- defect chalcopyrite mercury gallium telluride: hybrid DFT (HSE06) computed energy band gap 1.5 eV
- KSbS2 (P21/c): HSE06 with spin-orbit coupling computed energy band gap 2.3 eV; vs expt.: KSbS2 (C2/c): band gap = 1.67 eV (polycrystal, 300 K, database entry flagged as not calculated)
- BiRhO3 (R3m): DFT (r2SCAN) computed energy band gap 0.2 eV; vs expt.: BiRhO3 (Pnma): band gap = 1.3 eV (powder, diffuse reflectance)
- antiperovskite lithium oxybromide: DFT (r2SCAN) computed energy band gap 5.2 eV